Simulation summary

Within HISS, PtSi2 [Fm-3m] is found to have an electronic density of states near the Fermi level (within about 0.4 eV) of 0.195 states/eV per atom and a largest normal-mode wavenumber at the simulation cell's Brillouin-zone center of 435.6 1/cm.

MgMoN2 [P63/mmc] was studied in GGA-PBEsol, where its enthalpy of formation equals -1.04 eV/atom.

When Ag2S (P21/c) is measured, the volume is 18.95 Å³/atom (diffraction). Within GGA-PBEsol, disilver sulfide [P212121] is found to have a volume per atom of 17.4 A^3/atom.

Within GGA-PBEsol, RbBiSTe [R3m] is found to have a calculated E_g of 1.36 eV.

Within MACE-MPA-0 (machine-learned potential), copper(I) tetracyanoborate [P-43m] (uniaxial [001] strain of -3%) is found to have an energy difference ΔE with respect to the unstrained lattice of 0.333 meV/atom and a σ_uniaxial (tensile > 0) of -0.222 GPa.

titanium orthosilicate [I-4m2] (in the TiGeO4 lattice) was studied in HSE, where its calculated E_g equals 3.67 eV.

Li2SnGeSe2S2 [Cm] was studied in GGA-PBEsol, where its polycrystalline shear wave velocity equals 1.952 km s⁻¹ and its Debye temperature derived from elastic moduli equals 231.0 K.

Within DFT-LDA, Lu3CuO6 [P-1] (uniaxial [100] strain of +3%, laterally clamped) is found to have a calculated lowest direct bandgap of 0.793 eV.

Within SCAN+rVV10, CsKLiP [R3m] (remark: doubtful: it relaxed to a cell whose proportions differ from the given one's by over 8%) is found to have an electron effective mass m* of 0.16 m0.

Na2YBiTe3Se [Pm] was studied in DFT-LDA, where its calculated E_g equals 1.44 eV.

Within GGA-PBEsol, LiAgSc2Te4 [I-4] is found to have an enthalpy of formation of -0.77 eV/atom.

Within DFT-LDA, Sr3InO [Pm-3m] is found to have a volume per atom of 26.1 A^3/atom.